DFT results

| crystal | space group | case | method | remark | result | observed |
|---|---|---|---|---|---|---|
| Si13C3 | Pm, monoclinic | V(Si)^{0} (site 4 of 13), 32-atom simulation cell | DFT (r2SCAN) | - | density of electronic states g(E) within roughly 0.4 eV on either side of the Fermi level 0.153 states/eV per atom | - |
| Cd5HgS6 | P3m1, trigonal | P(S) (site 1 of 6), 1 of 18 replaced | PET-OMat-S (machine-learned potential) | - | ΔE_sub 2.00 eV | - |
| SnSiS2Se2 | C2, monoclinic | Bi(Si), doped at 1 in 5, biaxially strained by +3% in the (001) plane (tetragonal {110}) | DFT-PBE | doubtful: it includes the strain energy of another functional's geometry | ΔE_sub 2.51 eV | - |
| rock-salt CaSe (001) | - | 5.9-Å-thick slab | DFT-PBE | doubtful: it includes the strain energy of another functional's geometry | surface energy per unit area 0.35 J/m² | - |
| Zn2HfGeO6 | R3 | - | MACE-MPA-0 (machine-learned potential) | - | E_form -2.22 eV/atom | - |
| AlN | F-43m, cubic | - | DFT-PBEsol | - | mean clamped-ion dielectric constant 4.606 | electronic permittivity = 4.2 (zinc blende) |
| ordered Mg0.25Zn0.75S | P3m1, trigonal | - | revPBE+D3(BJ) | - | computed largest energy gap near the Fermi level 2.471 eV; computed energy gap between occupied and unoccupied states 2.471 eV | Mg0.25Zn0.75S (alloy, P63mc): band gap = 3.95 eV (film, 300 K, optical transmission) |
| Pb3Cd2S3Te2 | Cm, monoclinic | Pb(Cd)^{0} (next to 6 Te), 30-atom simulation cell | DFT-PBEsol | - | mean outward relaxation of the nearest neighbours around the defect 0.131 Å; largest host-atom relaxation distance 0.140 Å | - |